Simulation summary

When K2H2Se [C2/c] is calculated with GGA-PBEsol (remark: doubtful: two programs disagree under PBEsol), the electron band mass is 0.80 m0.
When intermetallic CuHfSn [No. 186] is calculated with r²SCAN, the ρ$_{ph}$(300 K) in the ab plane is 62.88 micro-ohm cm, the phonon contribution to the c-axis resistivity at 300 K is 16.00 micro-ohm cm, the λ$_{ep}$ is 0.287 and the conduction-electron mean free path at 300 K is 7.731 nm.
When In$_2$NiPdTi$_2$Zn$_2$ [No. 115] is calculated with r²SCAN, the heat of formation is -0.30 eV per atom.
We ran rigid-ion Morse (force field) on rock-salt strontium monoxide [No. 225] (ε_[001] = +2.25%, uniaxial) and found that its cell volume per atom is 17.3 A^3/atom. Experimentally, unstrained SrO (Fm-3m) has a volume of 14.99 Å³/atom (diffraction).
We ran HSE on Ba$_2$Mg$_2$OP$_2$ [No. 139] and found that its cell volume per atom is 22.4 A^3/atom.
When AgPN2 [I-42d] (at 8 GPa) is calculated with DFT-LDA, the computed direct band gap is 2.965 eV.
When Se$_3$TeY$_2$ [No. 115] is calculated with DFT-LDA, the min. optical phonon freq. at Γ (imag. as negative) is 68.71 cm⁻¹.
We ran MACE-MPA-0 (machine-learned potential) on BrCs$_4$IO [No. 107] and found that its VRH shear modulus G is 4.24 GPa, its modulus of elasticity (Hill average) is 10.97 GPa, its c$_{11}$ is 24.69 GPa, its c$_{12}$ is 4.05 GPa, its c$_{13}$ is 2.98 GPa and its c$_{33}$ is 13.50 GPa.
When boron monophosphide [No. 166] is calculated with PET-OMat-S (machine-learned potential), the heat of formation is -0.33 eV per atom. In experiments on BP (F-43m), the formation enthalpy is -115 kJ/mol (give or take 0.024, from β-rhombohedral boron and white phosphorus, at 298 K, by fluorine combustion calorimetry).
We ran r2SCAN+rVV10 on the scandium germanide Sc$_2$Ge [No. 129] and found that its cell volume per atom is 20.4 A^3/atom.
When TiMo2GaC2 [P63/mmc] is calculated with PET-OMAD-S (machine-learned potential) (remark: without LO-TO splitting), the highest Γ-point phonon frequency is 703 cm⁻¹.
We ran HSE on As$_2$BaHfO$_8$ [No. 12] and found that its heat of formation is -2.32 eV per atom.
When In$_4$P$_3$Sb [No. 25] is calculated with PET-OMAD-S (machine-learned potential), the highest Γ-point phonon frequency of the simulation cell is 318.9 cm⁻¹.
When rhombohedral arsenic(III) telluride ((0001) in-plane biaxial strain of -1.6%) is calculated with rVV10 (remark: without LO-TO splitting), the highest Γ-point phonon frequency is 191 cm⁻¹. Measurements on unstrained As2Te3 (R-3m) find a highest zone-centre phonon of 198.3 cm⁻¹ (powder, 295 K, Raman scattering).
When intermetallic Y$_2$ErAuZn$_2$ [No. 164] is calculated with PET-OMat-S (machine-learned potential), the c$_{44}$ is 29.20 GPa, the VRH Poisson's ratio is 0.296, the longitudinal wave velocity of the polycrystalline aggregate is 3.683 km s⁻¹, the transverse elastic wave velocity in the polycrystal is 1.982 km s⁻¹ and the elastic Debye temperature θ$_D$ is 232.4 K.
When intermetallic ZrVMo [No. 156] is calculated with WC, the computed E$_g$ is 0.00 eV.
We ran GGA-PBEsol on intermetallic TiAgAu [No. 107] and found that its net spin moment is 0.12 Bohr magnetons per atom.
We ran MACE-MPA-0 (machine-learned potential) on Ru6Zn2Si3Ge [I4mm] and found that its heat of formation is -0.39 eV per atom.
When RbO2Cl [Cmcm] is calculated with PBEsol+D3(BJ) (remark: without LO-TO splitting), the highest Γ-point phonon frequency is 824 cm⁻¹.
When Sb$_4$Se$_3$ [No. 166] (ε_[1$\bar{1}$00] = +1%, uniaxial) is calculated with optPBE-vdW (remark: without LO-TO splitting), the highest Γ-point phonon frequency is 185 cm⁻¹.
We ran HSE on AuAlSnS4 [I-4] and found that its crystal density is 4.689 g/cc, its mean NN distance is 2.321 Å, its cell length a is 5.690 Å, its unit-cell parameter c is 10.30 Å and its average distance from the Au site to its 4 nearest neighbors is 2.520 Å.
We ran HSE on CGe$_3$HfSi$_3$ [No. 25] and found that its cell volume per atom is 19.6 A^3/atom.
When K2ThIBr5 [Cm] is calculated with rVV10, the cell volume per atom is 40.3 A^3/atom.
When AsIn$_7$P$_2$Sb$_4$ [No. 160] is calculated with GGA-PBEsol (remark: doubtful), the c-axis component of the lattice thermal conductivity tensor at 300 K is 6.439 W m⁻¹ K⁻¹.
When Mn2CoNi9 [P-3m1] is calculated with r²SCAN, the cell volume per atom is 11.0 A^3/atom.
We ran r²SCAN on lead diselenide [No. 140] (pressurized to 1 GPa) and found that its volume change is -1.879 %.
When the cobalt aluminum carbide Co$_8$Al$_3$C [No. 89] is calculated with PET-OMat-S (machine-learned potential), the VRH shear modulus G is 28.45 GPa, the modulus of elasticity (Hill average) is 80.15 GPa, the c$_{11}$ is 212.6 GPa, the c$_{12}$ is 174.0 GPa, the c$_{13}$ is 108.9 GPa and the c$_{33}$ is 159.8 GPa.
When barium metagermanate [No. 148] ((11$\bar{2}$0) in-plane biaxial strain of +1%) is calculated with r²SCAN, the cell volume per atom is 14.3 A^3/atom.
We ran SevenNet-0 (machine-learned potential) on Ba2LaFeO6 [Fm-3m] (remark: not the ground state) and found that its VRH shear modulus G is 12.50 GPa, its modulus of elasticity (Hill average) is 35.98 GPa, its c$_{11}$ is 104.2 GPa, its c$_{12}$ is 95.59 GPa, its c$_{44}$ is 24.52 GPa and its VRH Poisson's ratio is 0.439.
We ran GGA-PBEsol on intermetallic TaW$_4$Mo [No. 2] and found that its cell volume per atom is 15.9 A^3/atom.
We ran GGA-PBEsol on Sc2GeO5 [Cmc21] and found that its cell volume per atom is 11.9 A^3/atom. As measured, Sc2GeO5 (C2/c) has a volume of 12.69 Å³/atom (diffraction).
When La2Y2O4TeSe [Amm2] (+2% biaxial strain in the (001) plane) is calculated with r²SCAN, the d$_{max}$ from Y to its first coordination shell is 2.259 Å and the ε$_⊥$ (normal to the (001) plane) is -1.244 %.